Computed values

[DFT (LDA)] Al4CO4 in Cmc2_1: formation enthalpy = -2.49 eV per atom; vs experiment: formation enthalpy = -2303 kJ/mol (powder, 298.15 K, vapour pressure measurements)
[MACE-MPA-0 (machine-learned potential)] Ta4Al3GaB4 (tantalum aluminum gallium boride) in Cm: formation enthalpy = -0.50 eV per atom